We ran HSE06 on Na₂OsO₄ [#189] and found that its calculated least direct gap is 1.92 eV and its calculated band gap with spin-orbit coupling is 1.78 eV.
We ran r2SCAN+U on SrMn2F6 [Pnma] and found that its bulk modulus is 77 GPa.
We ran r2SCAN on Ti₄MoCo [#164] and found that its density is 6.26 g/cm³, its energy above competing phases is 95 meV/atom, its cohesive energy is 4.93 eV/atom and its states at Fermi level is 0.85 per eV per atom.
When Cd2Si2AsP3 [C2] is calculated with HSE06, the calculated least direct gap is 1.91 eV.
When a (01-12)-oriented surface of BaMgO₂ [#152] is calculated with r2SCAN, the surface energy is 1.08 J/m2.
We ran r2SCAN on a (10-12)-oriented surface of MnFe₄Ga [#164] and found that its surface energy is 2.12 J/m2.
When ZrTi₃As₄ [#156] is calculated with PBEsol+DMFT at 600 K with a fixed double counting, paramagnetic, the paramagnet's gap by DMFT is 0.0 eV, the mass enhancement by DMFT is 1.20, the electronic heat capacity coefficient γ by DMFT, per formula unit is 9.6 mJ/(mol K²), the instantaneous local moment by DMFT is 1.627 μB and the lasting local moment by DMFT is 0.13 μB.
When mullite-type Bi₂Ga₄O₉ is calculated with r2SCAN, the bulk modulus is 104 GPa. Experimentally, Bi2Ga4O9 (Pbam) has a bulk modulus of 102 GPa (synchrotron powder XRD in diamond anvil cell).
When YZrGa₃ [#63] is calculated with r2SCAN, the density is 6.43 g/cm³, the energy above competing phases is 28 meV/atom, the cohesive energy is 4.39 eV/atom and the states at Fermi level is 0.39 per eV per atom.
When AgZn2GaS4 [I-42m] is calculated with r2SCAN+rVV10, the formation energy is -0.79 eV/atom.
When Ba₂SeO₅ [#42] is calculated with r2SCAN, the volume is 17.5 Å³/atom.
We ran r2SCAN on C15 ZrFe₂ [#227] and found that its bulk modulus is 134 GPa. As measured, it has a bulk modulus of 148.2 GPa.
We ran r2SCAN on double perovskite Ba₂InSbO₆ and found that its magnetic moment is 0.00 μB/atom.
We ran r2SCAN+DMFT at 600 K with a fixed double counting, paramagnetic on Fe₆Ga₂Al [#12] and found that its paramagnet's gap by DMFT is 0.0 eV, its largest instantaneous local moment along one axis by DMFT is 2.24 μB and its lasting local moment by DMFT is 1.57 μB.
When SiTe [#36] is calculated with HSE06, the calculated least direct gap is 1.08 eV and the calculated band gap with spin-orbit coupling is 0.92 eV. In the lab, SiTe (amorphous) shows an optical gap of 1.24 eV (mobility edge to mobility edge transition, pump-probe reflectivity).
When Li₅Ti₃S₈ [#166] is calculated with r2SCAN, the calculated band gap is 0.00 eV.
When Cu₃(AsO₄)₂ [#2] is calculated with r2SCAN+U, the bulk modulus is 75 GPa.
We ran r2SCAN+U on PbTi2O5 [Pmmn] and found that its density is 5.79 g/cm³ and its energy above competing phases is 45 meV/atom.
We ran r2SCAN on a (201)-oriented surface of CaMg₃O₄ [#65] and found that its surface energy is 0.84 J/m2.
When Mn₂FeGa₃ [#12] is calculated with r2SCAN, the volume is 13.7 Å³/atom.
When HfV₂O₆ [#136] (start: HSE06) is calculated with G0W0 from HSE06, the band gap by G0W0 from HSE06 is 2.37 eV, the least direct gap within one spin by G0W0 from HSE06 is 2.43 eV, the splitting of the conduction edge between the spins by G0W0 from HSE06 is 0.66 eV and the splitting of the valence edge between the spins by G0W0 from HSE06 is 0.77 eV.
We ran r2SCAN on the (110) surface of B2 TiCo [Pm-3m] and found that its work function is 4.17 eV.
We ran r2SCAN+DMFT at 600 K, paramagnetic on Mo₄N₃ [#44] and found that its mass enhancement by DMFT is 1.10, its electronic heat capacity coefficient γ by DMFT, per formula unit is 7.7 mJ/(mol K²), its instantaneous local moment by DMFT is 1.697 μB, its lasting local moment by DMFT is 0.10 μB and its paramagnet's gap by DMFT is 0.0 eV.
When a (001)-oriented surface of MnCoSi₂ [#4] is calculated with r2SCAN, the surface energy is 1.98 J/m2.